Ir3Sn7 (Im-3m): calculated and measured properties

### Volume
| source | value | notes |
|---|---|---|
| SevenNet-l3i5 (machine-learned potential) | 21.57 Å³/atom | calculated |
| DFT-LDA | 20.23 Å³/atom | calculated |
| GGA-PBEsol | 20.65 Å³/atom | calculated |
| r²SCAN | 20.95 Å³/atom | calculated |
| GGA-PBE | 21.52 Å³/atom | calculated |
| r2SCAN+rVV10 | 20.71 Å³/atom | calculated |
| measured | 20.45 Å³/atom | diffraction |

### Lattice constant a
| source | value | notes |
|---|---|---|
| r²SCAN | 9.43 Å | calculated |
| measured | 9.36 Å | cubic, X-ray diffraction |
| measured | 9.353 Å | diffraction |